Formula & Symmetry & Case & measured & Method & Remark & Result \\
\hline
orthorhombic BaCaZnP2 & Cmc2_1 & - & - & r2SCAN & - & magnetic moment 0.00 μB per atom \\
orthorhombic GaOCl & Pca2_1 & - & - & HSE06+D3 & - & magnetic moment 0.00 μB per atom \\
trigonal Ti2CF2 & P-3m1 & - & - & r²SCAN+rVV10 & - & density 4.36 g/cm³; energy above competing phases -31 meV/atom; cohesive energy 6.30 eV/atom; states at Fermi level 0.39 per eV per atom \\
rhombohedral LiGeCl3 & R-3 & gap: HSE06, wavelength: 589, thickness: 500 & - & an independent-particle absorption spectrum (r²SCAN, shifted to HSE06's gap) & - & calculated height of the onset of absorption above the band gap 0.31 eV; spread of the onset of absorption between polarisations 0.03 eV; absorption coefficient at 589 nm 0.00 per μm; limiting solar efficiency of a film 500 nm thick 0.0 %; refractive index at 589 nm 1.84; birefringence at 589 nm 0.029 \\
cubic CsAlO2 & Fd-3m & - & - & time-dependent r²SCAN & - & main peak of electron energy loss by TDDFT 23.7 eV \\
tetragonal Mg6SbPN2 & P4/mmm & - & - & r²SCAN, of the electrons alone, at long wavelengths & - & refractive index 3.013; birefringence 0.017 \\
triclinic Ac2Zr3O9 & P-1 & - & - & r²SCAN, of the electrons alone, at long wavelengths & - & refractive index 2.129; birefringence 0.080 \\
monoclinic YBr3(ClO2)2 & P2/c & - & - & r²SCAN+rVV10 & - & volume 20.8 Å³ per atom \\
trigonal Lu2O2Te & P-3m1 & - & - & r2SCAN & - & volume 17.8 Å³ per atom \\
rhombohedral Zr2PCl2 & R-3m & - & - & r²SCAN+rVV10 & - & difference between the highest and the lowest plasma frequency 1.96 eV \\
tetragonal NaCu2NbS4 & P-42m & - & NaCu2NbS4 (Ama2): volume = 23.40 Å³/atom (150 K, diffraction) & r2SCAN & - & volume 26.0 Å³ per atom \\
Hf2GeP & P63/mmc & - & - & PBEsol & - & density 10.35 g/cm³; states at Fermi level 0.74 per eV per atom \\
tetragonal Ga4B6P7O28(PO4)3 & P-4 & - & - & r2SCAN & - & calculated least direct gap 5.45 eV \\
monoclinic LiAsO2 & P2_1 & - & - & PBE0 & - & band gap by PBE0 5.32 eV \\
TeO2 & P21/c & - & TeO2 (P41212): highest zone-centre phonon = 786 cm⁻¹ (at 85 K, by Raman scattering, on a single crystal) & r²SCAN+D4 & without LO-TO splitting & highest zone-center phonon 782 cm⁻¹ \\
cubic Li2ZnAl & F-43m & - & - & r²SCAN+rVV10 & - & density 3.02 g/cm³; energy above competing phases -10 meV/atom; cohesive energy 2.39 eV/atom; states at Fermi level 0.23 per eV per atom \\